Boltzmann equation in the hybrid HSE06 predicts that ZnCoSe2 [#115] (temperature: 300) has a phonon ⟨Γ/ω⟩ at 300 K (HSE06, BTE) of 0.66 % and a coherence (tunnelling) conductivity normalised to total κL at 300 K (HSE06 + BTE) of 0.23 %. r2SCAN+U gives stoiberite (Cu5V2O10) a cell volume per atom of 11.6 Å³ per atom. In experiments on it, the volume is 11.50 Å³/atom (diffraction). r2SCAN+rVV10 predicts that AgSbTe2 (silver antimony ditelluride) [#160] has a magnetic moment of 0.00 μ_B/atom. full matrix elements in PBEsol, on HSE06's bands gives NbFeSb (niobium iron antimonide) [#216] (carriers: electrons) a μe from full e–ph matrix elements of 610 cm2/V·s.